Calculated properties

## tetragonal Al<sub>7</sub>MgSr<sub>2</sub> [P-4m2, no. 115]
r2SCAN meta-GGA results
volume: 22.8 Å³/atom

## rhombohedral Ba<sub>2</sub>BiO<sub>6</sub>Ta, (10-10) in-plane biaxial strain of -2%
PET-OMat-S (machine-learned potential) results
volume: 15.9 Å³/atom

## monoclinic InNaSe<sub>2</sub> [C2, no. 5], fixed NaInS<sub>2</sub> cell
DFT (PBEsol) results
wavenumber of the lowest-lying optical phonon at the Brillouin zone centre (negative if imaginary): 26.93 cm⁻¹

## Ca2PdH4 [I4/mmm]
r2SCAN meta-GGA results
wavenumber of the lowest-lying optical phonon at the Brillouin zone centre (negative if imaginary): 118.8 cm⁻¹

## cubic La<sub>3</sub>SSc [Pm-3m, no. 221]
DFT (PBEsol) results
bulk elastic modulus: 51 GPa

## orthorhombic Cd<sub>3</sub>HgS<sub>2</sub>Se<sub>2</sub> [Pmm2, no. 25]
PBE0 results
theoretical direct gap E<sub>g</sub>,dir: 1.813 eV

## Mg2SnS3O [Cm]
DFT (PBEsol) results
transverse sound velocity v<sub>t</sub> of the polycrystalline aggregate: 2.163 km/s
Debye temperature from elastic wave velocities: 260.9 K

## tetragonal CaFePtSi<sub>2</sub> [I-4m2, no. 119]
r2SCAN meta-GGA results
ρ: 7.179 g/cm³
nearest-neighbor distance averaged over all atoms: 2.506 Å
lattice parameter along the a axis: 4.011 Å
lattice constant c: 9.984 Å
average of the 4 shortest interatomic distances from the Fe site: 2.356 Å

## rhombohedral CdS<sub>7</sub>Zn<sub>6</sub> [R3m, no. 160], +1.8% shear, axes [11-20] and [0001]
DFT (PBEsol) results
remark: without LO-TO splitting
top zone-centre optical mode: 345 cm⁻¹

## WZ AsIn, ε_[0001] = +1.6%, uniaxial
rev-vdW-DF2 results
remark: without LO-TO splitting
top zone-centre optical mode: 205 cm⁻¹
observed: AsIn (P63mc): highest zone-centre phonon 217.2 cm⁻¹ (nanostructure, 78 K, Raman scattering)

## hexagonal AgSiSr [P6<sub>3</sub>/mmc, no. 194]
r2SCAN meta-GGA results
remark: without LO-TO splitting
top zone-centre optical mode: 281 cm⁻¹

## monoclinic Ba<sub>2</sub>CaNbO<sub>6</sub> [C2/m, no. 12], under uniaxial strain of -4.5% in the [100] direction, other dimensions fixed
PET-MAD-S 1.6 (machine-learned potential) results
wavenumber of the lowest-lying optical phonon at the Brillouin zone centre (negative if imaginary): 55.10 cm⁻¹

## PdF4 [I41md]
DFT (PBEsol) results
volume: 12.8 Å³/atom
observed: PdF4 (Fdd2): volume 12.57 Å³/atom (diffraction)

## Pb2Fe2OS2F2 [I4/mmm], at 6 GPa
MS0 results
net magnetic moment μ: 0.86 μB per atom

## rhombohedral GePd<sub>5</sub> [R32, no. 155], fixed Pd<sub>5</sub>Sn cell
HSE06 hybrid DFT results
theoretical bandgap energy: 0.00 eV

## orthorhombic CoCu<sub>3</sub>Pt<sub>2</sub> [Cmcm, no. 63]
HSE06 hybrid DFT results
mean density of states in a window of roughly ±0.4 eV centred on E<sub>F</sub>: 0.335 states/eV per atom
spin polarisation near the Fermi level: -5.74 %
maximum atom-resolved spin moment: 2.400 Bohr magnetons

## tetragonal C<sub>2</sub>Mn<sub>2</sub>Sr [I4/mmm, no. 139]
MACE-MPA-0 (machine-learned potential) results
wavenumber of the lowest-lying optical phonon at the Brillouin zone centre (negative if imaginary): 65.22 cm⁻¹

## tetragonal PdPt<sub>6</sub>Ti [P4/mmm, no. 123], (001) in-plane biaxial strain of -2%
HSE06 hybrid DFT results
remark: without LO-TO splitting
top zone-centre optical mode: 219 cm⁻¹

## trigonal AgF<sub>6</sub>RbZr [P312, no. 149]
SCAN results
CBM effective mass: 0.72 m0

## HfGe [Fm-3m]
r2SCAN meta-GGA results
volume: 19.8 Å³/atom

## orthorhombic Nb<sub>5</sub>Pd [Cmmm, no. 65]
optPBE-vdW results
mean density of states in a window of roughly ±0.2 eV centred on E<sub>F</sub>: 0.901 states/eV per atom

## rhombohedral CdPb<sub>3</sub>Se<sub>2</sub>Te<sub>2</sub> [R3m, no. 160]
r2SCAN meta-GGA results
directionally averaged hole effective mass (harmonic mean): 0.296 m0

## monoclinic HfIn<sub>3</sub>N<sub>3</sub>Zr<sub>5</sub> [Cm, no. 8]
DFT (PBEsol) results
volume: 17.0 Å³/atom

## trigonal Bi<sub>2</sub>Hf<sub>3</sub>P<sub>2</sub>Ti [P3m1, no. 156]
PET-OMAD-S (machine-learned potential) results
remark: without LO-TO splitting
top zone-centre optical mode: 392 cm⁻¹

## η-AuSn<sub>4</sub> [Ccce, no. 68]
r2SCAN meta-GGA results
volume: 25.5 Å³/atom
observed: AuSn4 (Aea2): volume 24.84 Å³/atom (diffraction)

## RbKAlF$_{5}$ [Pmmm], [010], [100] shear strain component = +1.5%
r2SCAN meta-GGA results
energy difference ΔE with respect to the unstrained lattice: 0.181 meV/atom
shear stress component: 0.227 GPa

## GeSi3C6 [Cm]
r2SCAN meta-GGA results
remark: without LO-TO splitting
top zone-centre optical mode: 1058 cm⁻¹

## orthorhombic EuGe<sub>2</sub>Ir<sub>2</sub> [Fmmm, no. 69]
HSE06 hybrid DFT results
theoretical bandgap energy: 0.00 eV

## orthorhombic O<sub>6</sub>PdPt<sub>2</sub>Sr [Cmmm, no. 65], (100) in-plane biaxial strain of +3%
r2SCAN meta-GGA results
volume: 12.8 Å³/atom

## monoclinic AgLiO<sub>4</sub>ThTl<sub>2</sub> [Cm, no. 8]
HSE06 hybrid DFT results
theoretical direct gap E<sub>g</sub>,dir: 3.049 eV

## orthorhombic As<sub>5</sub>Ga<sub>6</sub>P [C222, no. 21]
r2SCAN+D3(BJ)-ATM results
directionally averaged hole effective mass (harmonic mean): 0.145 m0

## hexagonal diamond Si, (11-20) in-plane biaxial strain of -2%
PET-OMAD-S (machine-learned potential) results
volume: 19.5 Å³/atom
observed: unstrained Si (Fd-3m): volume 20.02 Å³/atom (diffraction)